Calculations on K2Cd2OSe2 in C2/m (ε_biax = +3% in the (010) plane, all other strains zero) with r²SCAN+rVV10 yield a strain energy per atom of 9.020 meV atom⁻¹ and a half-trace of the in-plane stress tensor (compression negative) of 1.823 GPa.

Calculations on ordered Sr0.5Ca0.5Ir2Ge2 in Cmmm with HSE (remark: without LO-TO splitting) yield a maximum zone-center phonon frequency (no LO-TO splitting) of 267 cm^-1.

Calculations on NiAl2 in Cmmm with r²SCAN yield a frequency of the lowest Γ-point optical mode (negative values denote imaginary frequencies) of 134.8 cm^-1.

With HSE, we obtain for AlB2P2As in Imm2 (at 7.5 GPa) a computed bandgap energy of 0.80 eV.

With GGA-PBEsol, we obtain for MgGa2HfO6 in R3 (remark: doubtful) a hole effective mass (harmonic mean over directions) of 2.322 m_0.

Calculations on ordered Mg0.6Zn0.4O in R-3m with GW (G0W0@r²SCAN) yield a computed bandgap energy of 5.30 eV.

With HSEsol, we obtain for AuIn2Sn2Sb in R-3m a computed bandgap energy of 0.00 eV.

With rVV10, we obtain for ordered Na0.5K0.5In0.5Ga0.5F3 in F-43m (shear strain of +3% between the [001] and [110] directions) a computed minimum direct band gap of 4.067 eV.

Calculations on cesium iodate (CsIO3) in Pmn2_1 with HSE yield a computed minimum direct band gap of 4.480 eV. Measurements on CsIO3 (R3m) find a band gap of 4.2 eV (powder).

With GGA-PBEsol, we obtain for WAlC2 in P3m1 a C13 of 147.0 GPa, a C33 of 270.8 GPa, a C44 of 53.67 GPa, a direction-averaged Drude plasma frequency of 3.478 eV, an unscreened plasma energy in the basal plane of 3.353 eV and a c-axis Drude plasma frequency of 3.715 eV.

Calculations on Fr2NbSeCl5 in I4mm (under uniaxial strain of -3% in the [001] direction) with GGA-PBEsol yield an ε(0) of 7.3.

Calculations on Pd2NiSn in P4/mmm with MACE-MPA-0 (machine-learned potential) yield a K_0 of 144 GPa.